First-principles data

BiCl$_3$, atomically thin sheet / DFT (r2SCAN) / CBM depth below vacuum: 4.2 eV
CdBr$_2$, atomically thin sheet / DFT (r2SCAN) / ionisation energy: 7.6 eV
GeSi$_2$O$_6$ (C2), aluminum replacing silicon (Al$_{Si}$), 1 out of 8 / DFT (PBEsol) / total spin magnetic moment of the cell: 1 μB / maximum site-projected spin moment: 0.154 μB
Ag, (111)-oriented film, around 10 angstroms thick, outermost silver swapped out for gold / DFT (PBEsol) (remark: doubtful) / E$_{vac}$ − E$_F$: 5.2 eV
VTaC$_2$ (P$\bar{6}$) / DFT (PBE) / cell volume per atom: 11 Å3/atom
scheelite-type HfGeO$_4$ (001), d$_{slab}$ = 5.2 Å / DFT-LDA / CBM depth below vacuum: 4.3 eV
Ta5Nb (P2/m), (100) surface, 5.7 Å film / DFT (PBEsol) / surface energy: 2.9 J m-2
rutile-type SiO$_2$ / DFT (r2SCAN) / cell volume per atom: 8 Å3/atom [observed: volume 7.75 Å³/atom (diffraction)]
cubic PdSe$_2$, neutral antisite palladium on the selenium sublattice (Pd$_{Se}$), simulation box of 24 atoms / DFT (PBE) / average DOS within approximately ±0.4 eV of the Fermi level: 0.599 states/eV per atom
Li5NCl2 (R-3m), O substituting for N, 1 in 4 / DFT (PBEsol) (remark: doubtful) / total spin magnetic moment of the cell: 0.338 μB / maximum site-projected spin moment: 0.004 μB
Sc$_2$O$_3$ (100) (C2/m), d$_{slab}$ = 11.3 Å / PW91 (remark: doubtful: it includes the strain energy of another functional's geometry) / surface energy: 0.9 J m-2
CoCuSn (11$\bar{2}$0) (P6$_3$/mmc), d$_{slab}$ = 6.4 Å / DFT (PBEsol) / nearest-neighbor distance averaged over all atoms: 2.557 Å / film thickness t from the outermost nuclear positions: 4.857 Å / minimum interatomic distance: 2.523 Å
InGa3S4 (P3m1), Sn substituting for Ga (site 1 of 3), 1 in 12 / PBE+D3(BJ) (remark: doubtful) / calculated widest band gap in the vicinity of the Fermi level: 0.705 eV
AgLiS (100) (Cmcm), d$_{slab}$ = 4.5 Å / DFT (PBE) / calculated band gap: 2.2 eV
ZrSnS$_4$ (P2/m), atomically thin sheet, 2-layer-thick film / DFT-LDA / ionisation energy: 6.7 eV
Li$_3$Ga$_2$ (0001) (R$\bar{3}$m), d$_{slab}$ = 4.6 Å / PET-OMAD-S (machine-learned potential) / surface energy: 0.7 J m-2
MoFe2B4 (Immm), (001) surface, 18.8 Å film / DFT (r2SCAN) (remark: doubtful) / E$_{vac}$ − E$_F$: 4.4 eV
HfTa$_3$C$_4$ (Pm$\bar{3}$m), neutral antisite tantalum on the hafnium sublattice (Ta$_{Hf}$), simulation box of 32 atoms / DFT (PBE) (remark: doubtful) / average DOS within approximately ±0.4 eV of the Fermi level: 0.329 states/eV per atom
In$_3$AlGa$_2$Sb$_6$ (C2) / DFT (PBEsol) / energy relative to the composition-weighted average of InGaSb$_2$ and InAlSb$_2$ in their P$\bar{4}$m2 forms: 1.004 meV per atom
Sn$_2$SeS$_3$ (R$\bar{3}$m), tellurium replacing sulfur (Te$_{S}$), 1 out of 12 / PBEsol+D3 / calculated widest band gap in the vicinity of the Fermi level: 0.289 eV / calculated gap between the highest occupied and lowest unoccupied levels: 0.289 eV
SrCo$_2$As$_2$ (101) (I4/mmm), d$_{slab}$ = 7.4 Å / DFT (r2SCAN) / average DOS within approximately ±0.2 eV of the Fermi level: 0.431 states/eV per atom / electron spin polarization in an energy window around E$_F$: -35.35 % / maximum site-projected spin moment: 0.581 μB
PbBr$_2$ (R$\bar{3}$m), atomically thin sheet, thickness 1 layer / DFT-LDA / CBM depth below vacuum: 4.6 eV
K$_2$WCl$_6$ (Fm$\bar{3}$m) / PET-MAD-S 1.6 (machine-learned potential) / frequency of the highest optical mode at Γ in the computed cell: 355.1 cm^-1
SrAlSi (P$\bar{6}$m2), bismuth replacing silicon (Bi$_{Si}$), 1 out of 8 / SCAN (remark: doubtful: it includes the strain energy of another functional's geometry) / substitution energy E$_{sub}$: 0.7 eV